Ru6Rh7Co (No. 156); MACE-MPA-0 (machine-learned potential) (remark: without LO-TO splitting); highest zone-center phonon frequency 252 cm⁻¹
BaCu2S2 (I4/mmm), +2% uniaxial strain along [100]; PBE+D3 (remark: without LO-TO splitting); highest zone-center phonon frequency 287 cm⁻¹
HfTiS4 (No. 10); SevenNet-0+D3(BJ) (machine-learned potential) (remark: without LO-TO splitting); highest zone-center phonon frequency 339 cm⁻¹
Sn4C3Ge (No. 25); DFT (LDA) (remark: without LO-TO splitting); highest zone-center phonon frequency 800 cm⁻¹
Re2ZnAl (No. 123); SevenNet-l3i5 (machine-learned potential) (remark: without LO-TO splitting); highest zone-center phonon frequency 412 cm⁻¹
columbite TiO2, [001] axis strained uniaxially by +0.5%; vdW-DF-C09 (remark: without LO-TO splitting); highest zone-center phonon frequency 814 cm⁻¹ [experiment: unstrained TiO2 (rutile, P42/mnm): highest zone-centre phonon = 826 cm⁻¹ (Raman)]
YScO3 (No. 140); DFT (PBE) (remark: without LO-TO splitting); highest zone-center phonon frequency 792 cm⁻¹
AlGaP2 (No. 156); r2SCAN+D3(BJ)-ATM (remark: without LO-TO splitting); highest zone-center phonon frequency 446 cm⁻¹
GeSnS3Se (No. 156); PET-OMat-S+D3(BJ) (machine-learned potential) (remark: without LO-TO splitting); highest zone-center phonon frequency 370 cm⁻¹
α-CsCl (No. 221), at 2 GPa; DFT (PBEsol) (remark: without LO-TO splitting); highest zone-center phonon frequency 120 cm⁻¹ [experiment: CsCl (Pm-3m): highest zone-centre phonon = 101 cm⁻¹ (film, far-infrared transmission)]
Ba2ZrTiO6 (Fm-3m), +1.6% biaxial strain in the (110) plane, other dimensions held; DFT (PBEsol) (remark: without LO-TO splitting); highest zone-center phonon frequency 742 cm⁻¹
Cd4S2SeTe (Cm); Stillinger-Weber (force field) (remark: without LO-TO splitting); highest zone-center phonon frequency 360 cm⁻¹